{"compound": "In2Ga2Al3As7", "space_group": "I-4m2", "method": "PET-OMAD-S (machine-learned potential)", "G_VRH [GPa]": 31.20, "Young's modulus (Voigt–Reuss–Hill average) [GPa]": 80.18, "elastic constant C11 [GPa]": 111.2, "elastic constant C12 [GPa]": 26.96, "elastic constant C13 [GPa]": 48.33, "elastic constant C33 [GPa]": 89.44}
{"compound": "ZrTi3Si4", "space_group": "Pm", "method": "PET-OMAD-S (machine-learned potential)", "G_VRH [GPa]": 94.41, "Young's modulus (Voigt–Reuss–Hill average) [GPa]": 232.0}
{"compound": "MoTi7N8", "space_group": "P2/m", "method": "PET-OMAD-S (machine-learned potential)", "G_VRH [GPa]": 148.7, "Young's modulus (Voigt–Reuss–Hill average) [GPa]": 379.7}
{"compound": "rock-salt InSb", "space_group": "Fm-3m", "measured": "InSb (F-43m): Poisson's ratio 0.298 (isotropic average of measured elastic constants); InSb (zincblende, F-43m): shear modulus 24.2 GPa (isotropic polycrystal average), Young's modulus 61.9 GPa (isotropic polycrystal average)", "method": "PET-OMat-S (machine-learned potential)", "G_VRH [GPa]": 11.00, "Young's modulus (Voigt–Reuss–Hill average) [GPa]": 30.49, "elastic constant C11 [GPa]": 99.75, "elastic constant C12 [GPa]": 16.66, "elastic constant C44 [GPa]": 2.45, "Poisson's ratio (Hill)": 0.385}
{"compound": "HgZnSe2", "space_group": "P3m1", "method": "SevenNet-0 (machine-learned potential)", "G_VRH [GPa]": 14.20, "Young's modulus (Voigt–Reuss–Hill average) [GPa]": 38.67, "elastic constant C11 [GPa]": 65.32, "elastic constant C12 [GPa]": 40.18, "elastic constant C13 [GPa]": 32.24, "elastic constant C33 [GPa]": 81.14}
{"compound": "cubic BAs", "space_group": "F-43m", "measured": "shear modulus 128 GPa (cubic), Young's modulus 388 GPa (cubic, single crystal), C11 285 GPa (cubic, single crystal, 298 K), C12 79.5 GPa (zinc blende, single crystal, from C11 and literature bulk modulus), C44 149 GPa (zinc blende, single crystal, 300 K, picosecond ultrasonics with literature bulk modulus)", "method": "DFT-PBE", "G_VRH [GPa]": 125.0, "Young's modulus (Voigt–Reuss–Hill average) [GPa]": 285.0, "elastic constant C11 [GPa]": 266.6, "elastic constant C12 [GPa]": 64.49, "elastic constant C44 [GPa]": 144.1}
{"compound": "CoNi3Ge2Si2", "space_group": "Pm", "method": "PET-OMat-S (machine-learned potential)", "G_VRH [GPa]": 63.50, "Young's modulus (Voigt–Reuss–Hill average) [GPa]": 167.7}
{"compound": "Al4PAs3", "space_group": "Pc", "method": "MACE-MPA-0 (machine-learned potential)", "G_VRH [GPa]": 37.35, "Young's modulus (Voigt–Reuss–Hill average) [GPa]": 98.13, "frequency of the highest optical mode at Γ in the computed cell [cm-1]": 388.0, "total-energy difference E − E(ordered I-42m) [meV/atom]": 2.687}